Simulation summary

compound	space group	functional	volume [Å³/atom]	observed
tetragonal NaFeF4 (sodium tetrafluoroferrate(III))	No. 88	r2SCAN+U	12.3	NaFeF4 (P21/c): volume 12.99 Å³/atom (diffraction)
hexagonal AgGdMg	No. 189	r2SCAN meta-GGA	24.0	-
orthorhombic KNaPd	No. 62	r2SCAN meta-GGA	28.8	-
TlInS2	I4/mcm	HSEsol	24.9	TlInS2 (P63/mmc): volume 23.63 Å³/atom (diffraction)
BaNi2V2O8	R-3	r2SCAN+U	12.7	volume 12.55 Å³/atom (diffraction)
triclinic AuBaF7	No. 2	r2SCAN meta-GGA	14.6	-
trigonal OSeZr	No. 156	r2SCAN+D4	18.2	-
β-antimony(III) bromide	-	r2SCAN+D4	34.5	volume 34.31 Å³/atom (diffraction)
cubic Cs2F6LiSc	No. 225	r2SCAN meta-GGA	16.1	-
cubic B2NdRh6Tl	No. 225	r2SCAN meta-GGA	14.7	-
cubic CoF6Nb	No. 225	DFT (PBE)	16.5	-
trigonal AuBa2N	No. 164	r2SCAN+rVV10	27.3	-